Computed values

With r2SCAN, we obtain for trigonal CSiO4 in No. 164 a calculated band gap of 2.3 eV. Calculations on monoclinic AuSbS2 in No. 12 (under 0.5 GPa) with PBE+D3 yield a calculated band gap of 0.0 eV. With GW (G₀W₀@PBE), we obtain for rhombohedral CaPbF4 in No. 166 (biaxial ε∥ = +2%, (0001) plane) a calculated smallest direct gap of 7.369 eV. Calculations on orthorhombic MnFePtCo5 in No. 47 (uniaxial strain ∥ [010]: +2%, transverse dimensions constant) with PBE yield a calculated band gap of 0.0 eV. With LAK, we obtain for cubic lead in No. 225 a volume per atom of 35 Å³/atom. In the lab, it shows a volume of 30.33 Å³/atom (diffraction). Calculations on Si2GeO6 in C222 (-2% biaxial strain in the (001) plane) with HSE06@PBE yield a calculated smallest direct gap of 6.706 eV. Calculations on cubic V3O4 in No. 227 with PBEsol yield a net magnetic moment μ of 0.6 Bohr magnetons per atom. Calculations on cubic perovskite strontium hafnate with GW (G₀W₀@LDA) yield a calculated band gap of 5.8 eV. In experiments on it, the band gap is 6.1 eV (cubic perovskite). With PET-OMat-S (machine-learned potential), we obtain for Ba10As5ClBr4 in R-3m (remark: without LO-TO splitting) a highest optical phonon frequency at Γ of 161 cm-1. With PBE, we obtain for LaNi4Cu2Al6 in Immm a net magnetic moment μ of 0.0 Bohr magnetons per atom. Calculations on rhombohedral ScInBi2O6 in No. 146 with PBE yield an effective mass of electrons of 0.78 mₑ. With HSE06, we obtain for BaSr2Ti3O9 in P-3m1 a calculated band gap of 3.3 eV.